DFT results

- hexagonal ordered BaAg3Al0.5Ga1.5 (space group P-6m2): r2SCAN lowest optical phonon at the zone centre (negative if imaginary) 47.39 cm⁻¹
- trigonal TiW2Nb2C5 (space group P3m1): PET-OMat-S (machine-learned potential) shear modulus (Hill average) 129.2 GPa, Young's modulus (Hill average) 337.9 GPa, elastic constant C11 502.7 GPa, elastic constant C12 174.1 GPa, elastic constant C13 151.9 GPa, elastic constant C33 686.7 GPa
- BaSrZrNbO6 (space group F-43m): MACE-MPA-0 (machine-learned potential) volume 14.5 Å³/atom
- tetragonal ordered Mg0.5Zn0.5O (space group I41/amd): HSE12s calculated smallest direct gap 5.241 eV [measured: Mg0.5Zn0.5O (alloy, P63mc): band gap = 4.5 eV (film)]
- orthorhombic RuTi3 (space group Cmcm): PET-MAD-S 1.6 (machine-learned potential) formation energy -0.42 eV/atom
- tetragonal ordered Mo0.5W0.5Pt4 (space group P4/m): HSE03 calculated band gap 0.00 eV
- monoclinic MoTa4Ti (space group C2/m), -1.5% uniaxial strain along [100]: EAM (force field) volume 17.5 Å³/atom
- hexagonal ZnAuHf (space group P-6m2): HSE06 density of states within about 0.2 eV of the Fermi level 0.479 states/eV per atom, mean Fermi velocity 6.433 10⁵ m/s